Calculated properties

Task: estimate the r2SCAN+rVV10 result for PdICl (P3m1).
Answer: atomic volume 28.6 Å3/atom

Task: estimate the PBE result for Zr2Fe3Ga (R-3m).
Answer: atomic volume 14.9 Å3/atom

Q: What does r2SCAN give for Ba2H5O10P3 (#1)?
A: The atomic volume is 13.4 Å3/atom.

Task: estimate the r2SCAN+rVV10 result for AlCNb2 (#166).
Answer: atomic volume 14.7 Å3/atom

Q: What does r2SCAN+U give for CuF6MnRb (#115)?
A: The atomic volume is 14.0 Å3/atom.

Task: estimate the r2SCAN result for LuPtIn (F-43m).
Answer: atomic volume 23.5 Å3/atom

Q: What does r2SCAN give for BaOs2O6 (P-31m)?
A: The atomic volume is 15.2 Å3/atom.

Task: estimate the r2SCAN result for Ra2NiTeO6 (Fm-3m).
Answer: atomic volume 14.0 Å3/atom

Q: What does r2SCAN+rVV10 give for Fe4LaNaP4 (#123)?
A: The atomic volume is 16.3 Å3/atom.

Q: What does r2SCAN give for MgCo2 (Fd-3m)?
A: The atomic volume is 13.2 Å3/atom.

Experimentally, KH2PO4 (Fdd2) has a volume of 11.85 Å³/atom (diffraction).
Q: What does r2SCAN+rVV10 give for orthorhombic potassium dihydrogen phosphate?
A: The atomic volume is 11.7 Å3/atom.

In experiments on Fe2O3 (R-3c), the volume is 10.06 Å³/atom (diffraction).
Q: What does r2SCAN+U+rVV10 give for alpha-Fe2O3 (R-3c)?
A: The atomic volume is 10.1 Å3/atom.

Q: What does r2SCAN give for Fe3Zn (#65)?
A: The atomic volume is 12.2 Å3/atom.

Q: What does HSE06 give for Na4CuF6 (P-1)?
A: The atomic volume is 13.5 Å3/atom.

Task: estimate the r2SCAN result for Mn3Os (P4/mmm).
Answer: atomic volume 13.8 Å3/atom

In experiments on Ni2Ta (I4/mmm), the volume is 13.23 Å³/atom (diffraction).
Q: What does r2SCAN give for Ni2Ta (#227) (non-spin-polarized)?
A: The atomic volume is 12.6 Å3/atom.